formula, space group, functional, birefringence, index of refraction (n), measured
orthorhombic Pb2HfS4, "Cmce, No. 64", "r2SCAN, of the electrons alone, at long wavelengths", 0.196, 3.134, -
ilmenite sodium antimonate, "R-3, No. 148", "r2SCAN, of the electrons alone, at long wavelengths", 0.203, 1.765, "size of the birefringence = 0.21 (at 589 nm, optically negative, rotary compensator), refractive index = 1.75 (powder, commercial grade, about 95% pure)"